LaGa2 [P6/mmm] by r2SCAN+SOC → computed band gap 0.00 eV; vs expt.: band gap = 0 eV (a metal, no gap)
CsRbH4N2 [Pm], +1.5% biaxial strain in the (001) plane by DFT-r2SCAN → a-axis length 5.074 Å, cell parameter along the b axis 4.160 Å, c lattice constant 6.530 Å, ρ 3.063 g/cm³, average distance from each atom to its closest neighbor 1.521 Å, minimum first-shell distance around H 1.024 Å
Al2BiSbO8 [Cmmm] by DFT-HSE06 → a-axis length 6.356 Å, cell parameter along the b axis 6.483 Å, c lattice constant 6.158 Å, ρ 6.711 g/cm³, average distance from each atom to its closest neighbor 1.935 Å
monoclinic AuAsS [Cm] by r2SCAN+D3(BJ) → minimum optical phonon frequency ω_min at the Γ point (imaginary modes negative) 67.05 cm^-1
rhombohedral tantalum monoxide (TaO) [R3̄m] by HISS → mean atomic volume 10.8 A^3/atom; vs expt.: TaO (Fm-3m): volume = 10.81 Å³/atom (diffraction)
tetragonal RbCsMgBrCl₃ [I4mm], biaxially strained by +2% in the (001) plane by PBEsol+D3(BJ)+SOC → energy relative to the unstrained structure 3.694 meV per atom, average of the two in-plane principal stresses (tension taken as positive) 0.982 GPa
BeZnTeS [Cm] by DFT-PBEsol → K0 67 GPa
K5RbTe2F2 [I4/mmm] by DFT-PBEsol → average electron effective mass 0.26 m₀
AuCuHgGeS4 [I-4] by DFT-r2SCAN (remark: without LO-TO splitting) → highest Γ-point phonon frequency 354 cm^-1
orthorhombic TaZrV₂N₄ [Pmm2] by MACE-MPA-0 (machine-learned potential) → K0 294 GPa
trigonal cesium hexafluorohafnate (Cs₂HfF₆) [P3̄m1] by r2SCAN+D3(BJ)-ATM → E_form -3.75 eV/atom
tetragonal SRO [I4/mcm], -1% [001] uniaxial strain by DFT-HSE06 → computed band gap 0.00 eV; vs expt.: unstrained SrRuO3 (Pnma): band gap = 0 eV (a metal, no gap)